DFT results

With M06, we obtain for cubic YPdP in #216 a calculated E_gap of 1.64 eV.
With HISS, we obtain for orthorhombic Be4SO3 in #38 ((001)-plane biaxial strain: -2%) a calculated E_gap of 4.78 eV.
Calculations on rhombohedral Sc6GaN7 in #148 with GW (G₀W₀@HSE06) yield a calculated E_gap of 1.55 eV.
Calculations on triclinic KHBrI in #1 with HSE06 hybrid DFT yield a calculated E_gap of 4.79 eV.
Calculations on GeC2N2S2 in P-1 (on the lattice of SnC2N2S2) with r2SCAN+rVV10 yield a calculated E_gap of 2.33 eV.
Calculations on tetragonal Hf2GeN4 in #122 (-1.2% [001] uniaxial strain) with HSE06 hybrid DFT yield a calculated E_gap of 2.69 eV.
With DD-r2SCANH, we obtain for alpha-AgGaO2 in R-3m (-3% biaxial strain in the (0001) plane) a calculated E_gap of 2.27 eV. As measured, unstrained AgGaO2 (α, delafossite, R-3m) has a band gap of 2.38 eV.
With DFT (PBEsol), we obtain for tetragonal Ga2Te5 in #87 ((001) biaxial strain, ε∥ = +2.4%, ε⊥ = 0) a calculated E_gap of 0.87 eV. Experiment gives Ga2Te5 (I4/m) a smallest direct gap of 1.36 eV (film, optical absorption corrected for scattering).